{"compound": "MnAl2O4 spinel", "space_group": "Fd-3m", "experiment": "Néel temperature = 40 K (by polarised neutron diffraction, on a polycrystal), Curie-Weiss temperature = -143 K (spinel, 6% Mn on B site, magnetic susceptibility)", "method": "r²SCAN", "Néel temperature [K]": 70, "MFA critical temperature T_c [K]": 121, "Weiss temperature [K]": -158, "magnon band width [meV]": 12, "maximum magnon velocity [km s⁻¹]": 3.7}
{"compound": "Sc₃Ag₂Ga", "space_group": "P4/mmm", "method": "r²SCAN", "closest Sc–Ga contact distance [Å]": 2.91, "closest Sc–Ag contact distance [Å]": 2.93}
{"compound": "K₂PbO₂", "space_group": "P1̄", "method": "r²SCAN", "3p-projected electron count per K site in the occupied bands": 5.9, "K 3p-band center vs. VBM (occupied states) [eV]": -12.95, "6s-projected electron count per Pb site in the occupied bands": 1.5, "Pb 6s-band center vs. VBM (occupied states) [eV]": -6.44, "6p-projected electron count per Pb site in the occupied bands": 1.4, "Pb 6p-band center vs. VBM (occupied states) [eV]": -2.03}
{"compound": "Ca₄Sn₂N", "space_group": "I4₁/amd", "method": "r²SCAN", "bare Drude plasma energy [eV]": 1.92, "lowest bare plasma energy over all polarisations [eV]": 1.77, "lowest bulk plasmon energy [eV]": 11.70, "fraction of incident sunlight absorbed by an opaque specimen [%]": 58, "T_vis of a 10 nm film [%]": 28, "bandwidth of hyperbolic dispersion [eV]": 0.00}